{"formula": "MoRu4Ge3", "sg": "I4/mmm", "xc": "PET-OMat-S (machine-learned potential)", "elastic stiffness coefficient c44 [GPa]": 53.13, "Voigt-Reuss-Hill Poisson ratio ν_VRH": 0.398, "aggregate compressional wave velocity V_P [km/s]": 5.120, "S-wave velocity of the polycrystalline material [km/s]": 2.110, "Debye temperature (elastic) [K]": 292.9}
{"formula": "ordered NaPt2Se0.5S2.5", "sg": "Cm, #8", "xc": "r2SCAN", "V/N [Å^3/atom]": 20.9}
{"formula": "Cs2MnF2I4", "sg": "I4/mmm, #139", "xc": "GAM", "D(E) averaged from about 0.2 eV below to about 0.2 eV above E_F [states/eV per atom]": 0.237, "spin polarization around the Fermi energy [%]": 32.64, "maximum spin magnetic moment on a single atom [Bohr magnetons]": 3.448}
{"formula": "Ni6CuAgIn4", "sg": "I4/mmm, #139", "xc": "AM05", "formation energy per atom [eV/atom]": -0.05}
{"formula": "Cd2PbSiAs4", "sg": "I-42m, #121", "xc": "PET-OMat-S (machine-learned potential)", "V/N [Å^3/atom]": 28.0}
{"formula": "BaVAsO6", "sg": "P312, #149", "xc": "HSE06", "unit-cell parameter a [Å]": 4.972, "lattice parameter c [Å]": 5.742, "crystal density [g cm⁻³]": 4.852, "average nearest-neighbor distance [Å]": 1.930}
{"formula": "Si5Te6", "sg": "C2/m, #12", "xc": "HSE06", "D(E) averaged from about 0.4 eV below to about 0.4 eV above E_F [states/eV per atom]": 0.346}
{"formula": "Hf2InC MAX phase", "case": "uniaxial strain ε = -1% along [1-100]", "xc": "r2SCAN", "D(E) averaged from about 0.2 eV below to about 0.2 eV above E_F [states/eV per atom]": 0.235, "strain-induced change in total energy [meV per atom]": 1.508, "uniaxial normal stress (compression negative) [GPa]": -2.743}
{"formula": "Rb2SeBr6", "sg": "Fm-3m", "case": "on the lattice of Rb2SeCl6", "xc": "LDA", "remark": "doubtful", "reciprocal of the direction-averaged inverse hole effective mass [m0]": 0.859}
{"formula": "CaAl2S4", "sg": "I422", "case": "+1.6% uniaxial strain along [100], other dimensions held", "xc": "TASK", "calculated electronic band gap [eV]": 4.81, "experimental value": "unstrained CaAl2S4 (Fddd): band gap 4.63 eV (single crystal, 300 K, optical energy gap)"}
{"formula": "Pb5SnS3Te3", "sg": "P3m1, #156", "case": "uniaxial strain ε = -2.4% along [0001]", "xc": "rev-vdW-DF2", "calculated minimum vertical band gap [eV]": 0.385}
{"formula": "RuIrNi4Al2C", "sg": "P4/mmm, #123", "case": "uniaxial strain ε = +3.6% along [110]", "xc": "r2SCAN", "unit-cell parameter a [Å]": 3.790, "lattice parameter c [Å]": 14.71, "crystal density [g cm⁻³]": 9.341, "average nearest-neighbor distance [Å]": 2.190, "shortest Ir nearest-neighbour distance [Å]": 1.974, "distance from Ir to its farthest first-shell neighbor [Å]": 1.974}
{"formula": "C10H24P2O4", "sg": "C2/m, #12", "xc": "rVV10", "calculated minimum vertical band gap [eV]": 3.209}
{"formula": "MoReS2Te2", "sg": "Cm, #8", "xc": "r²SCAN+D3(BJ)", "formation energy per atom [eV/atom]": -0.45}
{"formula": "CoPd2", "sg": "Immm, #71", "case": "spin-parallel state", "xc": "r2SCAN", "magnetic moment per atom [Bohr magnetons per atom]": 0.95}
{"formula": "AuVF6", "sg": "R-3, #148", "case": "uniaxial strain ε = +2% along [0001]", "xc": "PBEsol", "strain-induced change in total energy [meV per atom]": 0.002, "uniaxial normal stress (compression negative) [GPa]": 0.273}
{"formula": "Ag2NiAu", "sg": "P4/mmm, #123", "case": "4.5 GPa", "xc": "HSE06", "calculated electronic band gap [eV]": 0.00}
{"formula": "InAl2As3", "sg": "Cc, #9", "xc": "SCAN0", "calculated electronic band gap [eV]": 2.89}
{"formula": "Mg3CdPbO6", "sg": "R3m, #160", "xc": "LDA", "calculated electronic band gap [eV]": 0.00}
{"formula": "C16H22N2O4S", "sg": "P1, #1", "xc": "rVV10", "unit-cell parameter a [Å]": 5.115, "length of lattice vector b [Å]": 5.748, "lattice parameter c [Å]": 15.20, "crystal density [g cm⁻³]": 1.354, "average nearest-neighbor distance [Å]": 1.155, "shortest H nearest-neighbour distance [Å]": 1.025, "experimental value": "a = 5.207, b = 5.876, c = 15.339 Å (single crystal, 173 K, single-crystal X-ray diffraction, on the paper's own axes)"}
{"formula": "Sr2AsCl", "sg": "R-3m", "xc": "BEEF-vdW", "elastic stiffness coefficient c13 [GPa]": 15.21, "elastic stiffness coefficient c33 [GPa]": 37.62, "elastic stiffness coefficient c44 [GPa]": 14.65, "Voigt-Reuss-Hill Poisson ratio ν_VRH": 0.245, "aggregate compressional wave velocity V_P [km/s]": 3.689, "S-wave velocity of the polycrystalline material [km/s]": 2.143}
{"formula": "GaAl4P4As", "sg": "R3m", "case": "+1.2% shear strain between [0001] and [11-20]", "xc": "HSE06", "calculated electronic band gap [eV]": 2.04}
{"formula": "Sc5HfLi4", "sg": "P4/mmm, #123", "case": "cell parameters taken from Sc5HfCu4", "xc": "r2SCAN", "D(E) averaged from about 0.2 eV below to about 0.2 eV above E_F [states/eV per atom]": 1.183, "isotropic shear modulus μ (Hill approximation) [GPa]": 26.86, "modulus of elasticity (Hill average) [GPa]": 72.02, "elastic stiffness coefficient c11 [GPa]": 105.2, "elastic stiffness coefficient c12 [GPa]": 58.02, "elastic stiffness coefficient c13 [GPa]": 64.72}
{"formula": "SbSeI", "sg": "Pnma", "xc": "HSE06@PBE", "calculated electronic band gap [eV]": 2.00, "experimental value": "band gap 1.61 eV (SbSI type)"}
{"formula": "UGe2", "sg": "Cmmm", "case": "+1.5% biaxial strain in the (100) plane", "xc": "SOGGA11", "magnetic moment per atom [Bohr magnetons per atom]": 0.51, "experimental value": "unstrained UGe2 (Cmmm): saturation moment per atom 0.467 μB (low temperature)"}
{"formula": "CsK2RhO2", "sg": "I4/mmm, #139", "case": "+3% (001) biaxial strain, out-of-plane dimension fixed", "xc": "HSE06", "magnetic moment per atom [Bohr magnetons per atom]": 0.33}
{"formula": "Te2O2SeS", "sg": "Pm", "case": "+2% biaxial strain in the (001) plane", "xc": "HSE06+D3", "V/N [Å^3/atom]": 20.7}
{"formula": "Sc6UO12", "sg": "R-3, #148", "xc": "MACE-MPA-0+D3(BJ) (machine-learned potential)", "V/N [Å^3/atom]": 11.9}
{"formula": "NaAuSe", "sg": "Cmcm, #63", "xc": "BEEF-vdW", "reciprocal of the direction-averaged inverse hole effective mass [m0]": 0.797, "isotropic shear modulus μ (Hill approximation) [GPa]": 7.16, "modulus of elasticity (Hill average) [GPa]": 19.04, "Voigt-Reuss-Hill Poisson ratio ν_VRH": 0.330, "aggregate compressional wave velocity V_P [km/s]": 2.134}
{"formula": "Ga2S3", "sg": "I4_1md, #109", "case": "uniaxial strain ε = +2% along [001]", "xc": "HSE06", "calculated minimum vertical band gap [eV]": 3.617, "strain-induced change in total energy [meV per atom]": 1.442, "uniaxial normal stress (compression negative) [GPa]": 1.026, "experimental value": "unstrained Ga2S3 (Cc): band gap 2.8 eV"}
{"formula": "CrAu4", "sg": "I4/m, #87", "xc": "PBEsol", "remark": "doubtful", "magnetic moment per atom [Bohr magnetons per atom]": 0.73}
{"formula": "ordered RbCuS0.5Te0.5", "sg": "Amm2, #38", "case": "uniaxial strain ε = +1.5% along [010]", "xc": "DD-RSH-CAM", "calculated minimum vertical band gap [eV]": 3.537}